DFT-HSE06 run on AgCu2In5 [#8] finished: atomic volume = 20.9 A^3/atom
PET-OMat-S+D3(BJ) (machine-learned potential) run on InGa7Te2Se6 [#156], +1.6% biaxial strain in the (0001) plane finished: atomic volume = 27.0 A^3/atom
PET-OMat-S (machine-learned potential) run on HgTiPt6 [#123] finished: atomic volume = 16.1 A^3/atom
MACE-MPA-0 (machine-learned potential) run on SrPdP2O6 [#146] (remark: doubtful: it relaxed to a cell whose proportions differ from the given one's by over 8%) finished: atomic volume = 19.7 A^3/atom
DFT (LDA) run on Sc2O3 [#148] finished: atomic volume = 11.8 A^3/atom [lab value: Sc2O3 (Ia-3): volume = 11.80 Å³/atom (diffraction)]
DFT-PBEsol run on Co2Cu3Pt3 [#6] finished: atomic volume = 12.7 A^3/atom
DFT-PBEsol run on Ta5Mn4Co [#123], at 16 GPa finished: atomic volume = 13.1 A^3/atom
HSE06+D3 run on LuHBrI [#164], P-3m1 order with 15% unlike pairs finished: atomic volume = 24.0 A^3/atom
optB86b-vdW run on MgBe2S3 [#9] finished: atomic volume = 16.9 A^3/atom
DFT-HSE06 run on chalcopyrite ZnGeAs2 [#122], at 2 GPa finished: atomic volume = 22.1 A^3/atom [lab value: ZnGeAs2 (I-42d) at ambient pressure: volume = 22.40 Å³/atom (diffraction)]
DFT-HSE06 run on In2O3 [#36] finished: atomic volume = 19.6 A^3/atom [lab value: In2O3 (R-3c): volume = 12.61 Å³/atom (diffraction)]
DFT-r2SCAN run on RbAg3I6 [#65], at 3 GPa finished: atomic volume = 33.7 A^3/atom
PBEsol+D3 run on GeF4 [#43] (remark: doubtful: it relaxed to a cell whose proportions differ from the given one's by over 8%) finished: atomic volume = 15.2 A^3/atom [lab value: GeF4 (I-43m): volume = 16.50 Å³/atom (diffraction)]
DFT-PBEsol run on BaLaMn2S5 [#123], -1.5% biaxial strain in the (001) plane finished: atomic volume = 21.0 A^3/atom
rVV10 run on ZnSbP [P3m1] finished: atomic volume = 21.5 A^3/atom
PET-OMat-S (machine-learned potential) run on Co7Al [Fm-3m], +0.75% biaxial strain in the (001) plane finished: atomic volume = 11.1 A^3/atom